In3Ga2P4Sb (R3m), -0.8% biaxial strain in the (0001) plane; PET-OMAD-S (machine-learned potential); volume: 24.5 Å³/atom
Sr₂ScAg₃ (P4/mmm); r2SCAN+D3(BJ)+SOC; volume: 25.1 Å³/atom
ScGa2AlN4 (Cmmm), +2% biaxial strain in the (010) plane; r²SCAN; volume: 9.9 Å³/atom
FeNiP (P4/nmm); GGA-PBEsol; volume: 11.0 Å³/atom
TiTe₂S (P2₁/m); LDA; volume: 22.4 Å³/atom
HfTiMoNi (P4mm); TM; volume: 15.7 Å³/atom
AuZn (P213); LDA; volume: 15.0 Å³/atom; vs experiment: AuZn (Pm-3m): volume = 15.48 Å³/atom (diffraction)
W2MoAl (Ama2); GGA-PBEsol; volume: 15.1 Å³/atom
Ga2Al2N3P (P3m1); HSE12s; volume: 12.6 Å³/atom
Ag₂InGaSeTe₃ (P1), pressure: 2 GPa; HSE06; volume: 29.7 Å³/atom
RuCoGa₂ (P4/mmm); r²SCAN; volume: 12.6 Å³/atom
Sc₆N₃S₂O (C2/m); vdW-DF3-opt2; volume: 13.2 Å³/atom
InAl3Sb2As2 (R3m); r²SCAN; volume: 27.5 Å³/atom
ZrTiZn₁₀ (C2/m); r2SCAN+D3(BJ)-ATM; volume: 14.9 Å³/atom
HgZnSe₂ (Cm), pressure: 1 GPa; GGA-PBEsol; volume: 24.9 Å³/atom
SrLa₂S₂F₄ (I4/mmm), -0.5% biaxial strain parallel to (001); PET-MAD-S 1.6 (machine-learned potential); volume: 18.0 Å³/atom
inverse perovskite Ti₃InN; AM05; volume: 14.3 Å³/atom
Na₂Mg₂PSb (P4mm); AM05; volume: 24.4 Å³/atom
ZrMoSiGe (Pmm2); r²SCAN; volume: 17.2 Å³/atom
Ag₂HgGeTe₄ (I4̄), -0.75% biaxial strain parallel to (001); r²SCAN; volume: 32.2 Å³/atom
AgTaCu₂ (P6̄m2); PET-OMAD-S (machine-learned potential); volume: 14.6 Å³/atom
InGa₃AsBi₃ (Amm2), -0.5% biaxial strain parallel to (001); LDA; volume: 29.5 Å³/atom
SrCu₂Sn (R3̄m); SCAN; volume: 22.5 Å³/atom
In₂SeBr₂Cl₂ (Fmmm); r²SCAN; volume: 32.7 Å³/atom